When cubic silver oxide (+0.75% uniaxial strain along [110]) is calculated with HSE03, the calculated E_g is 1.0 eV. In the lab, unstrained Ag2O (Pn-3m) shows a band gap of 1.2 eV (300 K).
We ran PW91 on CrBiMoSb3 in Pm (+1.2% uniaxial strain along [100]) and found that its calculated E_g is 0.0 eV.
We ran PBEsol on hexagonal Pb3Ag3AsP2 in P-6 and found that its formation energy from the elements is 0.1 eV per atom.
We ran PBEsol on Sn3GeSi2N8 in Pm (-1.2% biaxial strain in the (001) plane) and found that its ΔE vs. the undeformed cell is 2.425 meV atom⁻¹ and its average in-plane stress (tensile positive) is -2.347 GPa.
We ran AM05 on wurtzite indium antimonide (+2% biaxial strain in the (0001) plane, other dimensions held) (remark: without LO-TO splitting) and found that its maximum zone-center phonon frequency (no LO-TO splitting) is 167 cm-1. Experimentally, unstrained InSb (zincblende, F-43m) has a highest zone-centre phonon of 179.6 cm⁻¹ (300 K, polarized micro-Raman).
When Nb3V2CN4 in Amm2 (+4.5% biaxial strain in the (010) plane, other dimensions held) is calculated with PET-MAD-S 1.6 (machine-learned potential), the ΔE vs. the undeformed cell is 87.29 meV atom⁻¹ and the average in-plane stress (tensile positive) is 29.21 GPa.
When tetragonal BaMnSb2 in I4/mmm (+0.75% uniaxial strain along [110]) is calculated with r2SCAN, the net magnetization is 0.0 Bohr magnetons per atom.
We ran PBEsol on rhombohedral Al8P3NAs4 in R3m and found that its incompressibility is 83 GPa.